Calculated properties

[HSE03] YScCu2Ga2 (space group P-3m1): electronic DOS in a window of about ±0.4 eV centered on the Fermi energy = 0.414 states/eV per atom
[DFT-PBEsol] TaNiP(100) (space group Pnma), 6.0 Å thick film: surface formation energy = 2.8 J/m²
[MVS] Zn7S3Se4 (space group R3m): calculated largest eigenvalue gap in the neighborhood of the Fermi level = 2.710 eV, calculated highest occupied to lowest unoccupied eigenvalue gap = 2.710 eV
[DFT-HSE06] RuCo2PtAl4 (space group C2/m), Zn substituting for Co, 1 in 8 (remark: doubtful): energy of substitution = -1.1 eV
[DFT-PBEsol] WFe2Ni (space group I-4m2) (remark: without LO-TO splitting): highest-frequency Γ mode without LO–TO splitting = 278 cm-1
[r²SCAN+rVV10] RuWO5 (space group Amm2): electronic DOS in a window of about ±0.4 eV centered on the Fermi energy = 0.234 states/eV per atom
[DFT-r2SCAN] Ni2Mo3O8 (space group P6_3mc): unit-cell edge length a = 5.725 angstrom, lattice parameter c = 9.915 angstrom; vs observed: a = 5.757, c = 9.88 Å (300 K, powder diffraction)
[BLYP] MgAg5Zn2 (space group I4/mcm), neutral Zn-site vacancy, 32-site supercell, all Δμ = 0 relative to the elemental phases (remark: doubtful: it includes the strain energy of another functional's geometry): formation energy E_f = -0.4 eV